compound  symmetry  functional  remark  bulk modulus B_0 [GPa]  experimental value
ordered Sc₀.₅Al₀.₅N  R3m  DFT-PBEsol  -  167  -
Mo5RuPtAl  Pmm2  DFT-PBEsol  -  271  -
TaNb₆Zn  Pm3̄  DFT-HSE06  -  179  -
InP  P42/mnm  PET-OMAD-S (machine-learned potential)  -  60  InP (cubic, F-43m): bulk modulus = 71 GPa
W₅AlN₆  P3m1  DFT-PBEsol  -  296  -
LaScO2  R-3m  DFT-r2SCAN  -  105  -
Ta2AuZn  P4/mmm  DFT-PBEsol  -  194  -
ScBiS₃  R3c  PET-OMAD-S (machine-learned potential)  -  64  -
YScP₂  P4/mmm  DFT (LDA)  -  101  -
Mg4Zn2S4TeSe  Cm  HSE12  -  58  -
ZnGaAlS2O2  C2  DFT-PBEsol  -  68  -
MgThN2  Pmmn  rVV10+SOC  -  100  -
AuLiCu₂  P4/mmm  HISS  -  93  -
SnGeHfO₆  P312  MACE-MPA-0+D3(BJ) (machine-learned potential)  -  185  -
Ag10InSn  C2/m  PET-OMAD-S (machine-learned potential)  -  99  -
Fe6AlGaGe4  Immm  DFT-PBEsol  -  163  -
alpha-cristobalite SiO₂  P4₁2₁2  DFT-r2SCAN  -  14  bulk modulus = 11.5 GPa (single crystal, X-ray diffraction under pressure)
FeCoB  Ima2  DFT-PBEsol  -  278  -
Nb3Mo5  Amm2  DFT-PBEsol  -  243  -
In₂Al₂P₃Sb  Pmm2  DFT-PBEsol  -  68  -
TiTa₂Al₄  I4/mmm  DFT-PBEsol  -  138  -
BaSr₂CaS₄  P2/m  PET-OMat-S (machine-learned potential)  -  48  -
FeMn₄Ni₄  I4/mmm  MACE-MPA-0 (machine-learned potential)  not the ground state  99  -
LaIrSiO  P4/nmm  DFT-PBEsol  -  168  -
Au₂CdGeTe₄  I4̄  SevenNet-l3i5 (machine-learned potential)  -  44  -
Ba2SiGeO6  P21  rigid-ion Morse (force field)  -  37  -
LaScNi₂Ga₂  P3̄m1  MACE-MPA-0 (machine-learned potential)  -  74  -
ordered Ge₀.₂Si₀.₈C  I4̄  DFT-r2SCAN  -  219  -
BaGaSb  P3m1  DFT-r2SCAN  -  38  -
Al5NP3As  R3m  MACE-MPA-0 (machine-learned potential)  -  97  -
LuInP₂O₈  I4̄m2  DFT-PBEsol  -  152  -
HfFe₂Pd₉  P3̄m1  DFT-PBEsol  not the ground state  198  -